TPSS gives tetragonal CdNbPt2 intermetallic (P4/mmm, no. 123) (with the lattice vectors of MgNbPt2) (remark: doubtful) a mean carrier speed at the Fermi energy of 5.958 10⁵ m/s.
DFT-r2SCAN gives CaWMnP2 (I-4m2) (-1% uniaxial strain along [100]) (remark: doubtful) an atomic volume of 17.8 Å³ per atom.
DFT-PBEsol gives hexagonal B4 C4 Li1 Na3 (P-6m2, no. 187) a bulk modulus B0 of 143 GPa.
WC predicts that orthorhombic Zr2TiBi intermetallic (Cmcm, no. 63) (-1.5% uniaxial deformation along [001]) has an average DOS within approximately ±0.2 eV of the Fermi level of 1.089 states/eV per atom.
DFT-r2SCAN predicts that monoclinic As1 B8 N2 P3 Sb2 (C2, no. 5) has an E_f of -0.09 eV/atom.
OFR2 predicts that rhombohedral niobium molybdenum sulfide NbMoS4 (R3m, no. 160) (under 1.5 GPa pressure) has an average DOS within approximately ±0.2 eV of the Fermi level of 0.451 states/eV per atom.
PET-OMat-S (machine-learned potential) gives Rh5Cu2 (Immm) an E_f of 0.05 eV/atom.
SCAN0 predicts that BeMn2Se2Te (P3m1) (remark: not the ground state) has an atomic volume of 24.8 Å³ per atom.
DFT-PBEsol gives tetragonal Ag1 As2 In3 Te2 (P-4m2, no. 115) (+0.75% shear deformation between [001] and [100]) an energy relative to the unstrained structure of 0.125 meV/atom and a stress in shear of 0.184 GPa.
rev-vdW-DF2 predicts that trigonal S3 Sn2 Te3 Ti1 (P3m1, no. 156) (with the lattice vectors of Sn2ZrS3Te3) has a theoretical band gap Eg of 0.00 eV.
TASK predicts that monoclinic cesium nickel platinum selenide Cs4NiPtSe4 (Cm, no. 8) has an orientationally averaged effective hole mass (harmonic average) of 2.704 mₑ.
DFT-r2SCAN predicts that In2O3 (Pbcn) (+1.2% shear strain between [001] and [010]) has a conduction-band effective mass of 0.17 mₑ. Measurements on unstrained In2O3 (Ia-3) find an electron mass of 0.3 m_e (density-of-states).
PBEsol+SOC predicts that tetrataenite (FeNi) (-1.2% uniaxial deformation along [001]) has a total magnetic moment per atom of 1.61 μ_B/atom. Measurements on unstrained Fe0.5Ni0.5 (alloy, Fm-3m) find a saturation moment per atom of 1.69 μB (experimental value quoted from Swartzendruber et al.).
DFT-r2SCAN gives tetragonal TiFe2In intermetallic (P4/mmm, no. 123) (uudd state) a total magnetic moment per atom of 0.00 μ_B/atom.
r²SCAN+rVV10 gives trigonal titanium vanadium lead germanide TiV3Pb2Ge2 (P3m1, no. 156) an average DOS within approximately ±0.2 eV of the Fermi level of 0.763 states/eV per atom, a spin polarisation in the vicinity of the Fermi level of 37.37 % and a largest on-site spin moment of 1.703 μ_B.
DFT-HSE06 predicts that orthorhombic Al2 Ga3 P4 Sb1 (Imm2, no. 44) (biaxially strained by +3% in the (001) plane) has a theoretical band gap Eg of 1.46 eV.